With r²SCAN+D3(BJ)+SOC, we obtain for Ga2Pt2Ba in P4/nmm a cell volume per atom of 20.6 Å³/atom.

Calculations on SnMn3 in P6_3/mmc with PBEsol yield a net spin moment of 1.23 μB per atom.

With PBEsol, we obtain for Mg replacing Al (site 1 of 2) in defect chalcopyrite cadmium aluminum selenide in I-4 (1 of 10 replaced) a calculated largest energy gap near the Fermi level of 1.980 eV and a calculated energy separation between the highest filled and lowest empty states of 0.000 eV. Measurements on undoped CdAl2Se4 (I-4) find a band gap of 3.08 eV (13 K, optical energy gap).

With r2SCAN, we obtain for the (11-20) surface of OsTlO3 in R-3 (5.4 Å film) a CBM depth below vacuum of 3.35 eV.

With SevenNet-0 (machine-learned potential), we obtain for a neutral S-on-Sn antisite defect in SnVS4 in P2/c (24-atom cell, μ_i = μ_i(pure element)) (remark: doubtful: it includes the strain energy of another functional's geometry) a ΔE_f of 2.48 eV.

Calculations on Cd replacing Ga (next to 12 Fe and 2 Ga) in Ga3Fe13 in Amm2 (1 of 6 replaced) with r²SCAN+rVV10 (remark: doubtful: it includes the strain energy of another functional's geometry) yield a substitution energy of 1.66 eV.

Calculations on Ta2MoWS3Se5 in Cm with PET-MAD-S 1.6 (machine-learned potential) (remark: doubtful: it includes the strain energy of another functional's geometry) yield a formation energy referenced to the Cm phases of Ta2Mo2S3Se5 and Ta2W2S3Se5 of 0.442 meV/atom.

With HSE06, we obtain for BaCuO6I in P312 a calculated energy separation between the highest filled and lowest empty states of 2.596 eV and a maximum site-projected spin moment of 1.086 μB.

With r²SCAN+D3(BJ)+SOC, we obtain for TaAg2 in P6/mmm a cell volume per atom of 16.7 Å³/atom.

With PET-OMat-S (machine-learned potential), we obtain for Pt6Fe4WMo in I4/mmm a compression modulus of 210 GPa.

With LDA, we obtain for CuFe4Hf5 in P4/mmm a density of states within about 0.2 eV of the Fermi energy of 0.558 states/eV per atom.

With r2SCAN, we obtain for a neutral Ba vacancy in Ba2Cu4SnSb3 in P-4m2 (30-atom cell, from the pure elements) a ΔE_f of 3.97 eV.